Calculated properties

We ran DFT (r2SCAN) on AlVPt₂ [No. 123] and found that its volume is 14.4 Å³ per atom.
When ordered SrHf₀.₇₅Ti₀.₂₅O₃ [No. 2] is calculated with DFT (r2SCAN), the elastic constant (C45) is 0.2 GPa, the elastic constant (C46) is -1.5 GPa and the elastic constant (C56) is -0.1 GPa.
We ran DFT (r2SCAN) on SnAlHf₆ [No. 123] and found that its states at the Fermi level per eV per atom of its element (Hf 5d) is 0.74, its states at the Fermi level per eV per atom of its element (Al 3p) is 0.43, its states at the Fermi level per eV per atom of its element (Sn 5s) is 0.011 and its states at the Fermi level per eV per atom of its element (Sn 5p) is 0.49.
When Sn₂AuLa [No. 11] is calculated with DFT (r2SCAN), the elastic constant (C11) is 78.3 GPa, the elastic constant (C12) is 46.4 GPa, the elastic constant (C13) is 36.4 GPa, the elastic constant (C22) is 114 GPa, the elastic constant (C23) is 47.1 GPa and the elastic constant (C33) is 122 GPa.
We ran DFT (r2SCAN) on ordered Ge₀.₁₈₇₅Si₀.₈₁₂₅ [No. 1] and found that its bulk modulus is 92 GPa.
We ran DFT (r2SCAN) on barium cerium oxide [No. 62] and found that its bulk over shear modulus is 2.37, its longitudinal sound speed is 5.46 km/s, its transverse sound speed is 2.84 km/s, its mean sound speed is 3.18 km/s, its Debye temperature is 367 K and its minimum lattice thermal conductivity is 0.93 W/(m K). In the lab, BaCeO3 (Pnma) shows a Debye temperature of 365 K (polycrystal, calorimetric, adiabatic calorimetry).
When Dy₄B₆O₁₅ [No. 15] is calculated with DFT (r2SCAN), the hole mass (at 2° from the normal to the bc plane) is 3.9 m_e, the hole mass (along b) is 6.2 m_e and the hole mass (at 2° from c) is 26 m_e.
When Np₂ScLi₃Se₆ [No. 12] is calculated with DFT (r2SCAN), the energy of formation is -1.77 eV per atom.
When ZnAg₃La₂ [No. 25] is calculated with DFT (r2SCAN), the interband ε2 (3 eV) is 5.5 and the interband ε2 (5 eV) is 5.4.
We ran r²SCAN+U on WLiNaCl₆ [No. 163] and found that its nearest neighbours (W–Cl) is 2.40 Å, its nearest neighbours (Li–Cl) is 2.56 Å and its nearest neighbours (Na–Cl) is 2.81 Å.
When LiCm(CN₂)₂ [No. 11] is calculated with DFT (r2SCAN), the largest spin moment within a sphere is 6.55 μB.
We ran r²SCAN+U on CaFeTeO6 [P-31c] and found that its mean spins with what they induce (Fe) is 4 μB.
We ran DFT (r2SCAN) on InPt₂Sr₈ [No. 12] and found that its mean Bader basin volume (Sr) is 27.9 Å³, its mean Bader basin volume (Pt) is 57.8 Å³ and its mean Bader basin volume (In) is 75.3 Å³.
When 119Sn Mössbauer spectroscopy of SnPt₂Gd [No. 194] is calculated with DFT (r2SCAN), the isomer shift against CaSnO3 or SnO2 (Sn) is 1.53 mm/s, the quadrupole splitting (Sn) is -1.32 mm/s, the field gradient Vzz (Sn) is 16.0 ×10²¹ V/m² and the field gradient's asymmetry (Sn) is 0.00.
When C₂H₅NaO₆P₂Zn [No. 14] is calculated with r²SCAN + spin-orbit coupling, the valence spin splitting is 0.00 meV, the valence spin splitting coefficient α is 0.00 eV Å, the conduction spin splitting is 0.00 meV and the conduction spin splitting coefficient α is 0.00 eV Å.
We ran r²SCAN+rVV10 on Cd₃AgBr₈ [No. 12] and found that its electrons per atom (filled shells, Ag 4d) is 9.6, its band centre from the Fermi level (filled shells, Ag 4d) is -3.34 eV, its electrons per atom (filled shells, Cd 4d) is 10, its band centre from the Fermi level (filled shells, Cd 4d) is -7.59 eV, its electrons per atom (filled shells, Br 4p) is 5.5 and its band centre from the Fermi level (filled shells, Br 4p) is -2.07 eV.
We ran DFT (r2SCAN) on Cr3Ni3Rh2 [Immm] and found that its volume is 12.3 Å³ per atom.
When C6H4N4S [Pbcn] is calculated with r²SCAN+rVV10, the electrons per atom (filled shells, S 3p) is 3.6 and the band centre from the valence band top (filled shells, S 3p) is -4.51 eV.
When MnWV₂ [No. 123] is calculated with DFT (r2SCAN) (remark: metallic, and in good metals electrons carry most of the heat), the bulk over shear modulus is 1.40, the longitudinal sound speed is 5.36 km/s, the transverse sound speed is 3.24 km/s, the mean sound speed is 3.58 km/s, the Debye temperature is 443 K and the minimum lattice thermal conductivity is 1.1 W/(m K).
We ran DFT (r2SCAN) on atokite (SnPd₃) and found that its plasma frequency is 2.21 eV, its rms Fermi velocity is 3.81 ×10⁵ m/s and its resistivity times mean free path is 45.9 ×10⁻¹⁶ Ω m².
When LaAgAu4 [F-43m] is calculated with DFT (r2SCAN), the permittivity at 633 nm (ε1) is -3.3 and the permittivity at 633 nm (ε2) is 15.
We ran r²SCAN+rVV10 on Cs2Sc2NpS6 [C2/m] and found that its sizes of spin moments (with spin-orbit coupling, Np) is 2.76 μB.
We ran hybrid DFT (HSE06) on FeHfF6 [Immm] and found that its sizes of the largest moments within atomic spheres (Fe) is 3.51 μB.
We ran DFT (r2SCAN) on PuCaLi₂O₆ [No. 148] and found that its r2SCAN gap without the coupling is 0.61 eV.